Computed values

| Crystal | Symmetry | experiment | Theory | Remark | Result |
|---|---|---|---|---|---|
| rhombohedral iron indium oxide Fe3InO6 | R3 | - | PET-OMat-S (machine-learned potential) | - | elastic stiffness c44 65.19 GPa; Poisson's ratio (Voigt–Reuss–Hill average) 0.323; longitudinal sound velocity vl (polycrystalline) 6.863 km s⁻¹; transverse elastic wave velocity in the polycrystal 3.512 km s⁻¹; Debye temperature derived from elastic moduli 523.3 K |
| trigonal NbSi4C5 | P3m1 | - | GFN1-xTB (tight binding) | doubtful: the cell is unstable against strain in DFT | elastic stiffness c44 64.78 GPa |
| trigonal indium yttrium aluminum nitride InY3Al2N6 | P3m1 | - | PET-OMAD-S (machine-learned potential) | - | elastic stiffness c44 16.09 GPa |
| WSn2 | P6422 | - | MACE-MPA-0 (machine-learned potential) | - | elastic stiffness c44 37.14 GPa |
| tetragonal Mn3Fe3Ni2 intermetallic | P4mm | - | SevenNet-0 (machine-learned potential) | - | elastic stiffness c44 163.8 GPa; Poisson's ratio (Voigt–Reuss–Hill average) 0.346 |
| tetragonal AuTa intermetallic | P4/mmm | - | CHGNet 0.3.0 (machine-learned potential) | - | elastic stiffness c44 42.67 GPa; Poisson's ratio (Voigt–Reuss–Hill average) 0.441; longitudinal sound velocity vl (polycrystalline) 3.460 km s⁻¹; transverse elastic wave velocity in the polycrystal 1.124 km s⁻¹; Debye temperature derived from elastic moduli 146.1 K |
| MnSnNBi | P3m1 | - | MACE-MPA-0 (machine-learned potential) | not the ground state; doubtful: it relaxed to a cell whose proportions differ from the given one's by over 8% | elastic stiffness c44 0.40 GPa; Poisson's ratio (Voigt–Reuss–Hill average) 0.418 |
| tetragonal gold | I4/mmm | Au (Fm-3m): Poisson's ratio = 0.423 | PET-OMat-S (machine-learned potential) | - | elastic stiffness c44 36.42 GPa; Poisson's ratio (Voigt–Reuss–Hill average) 0.454 |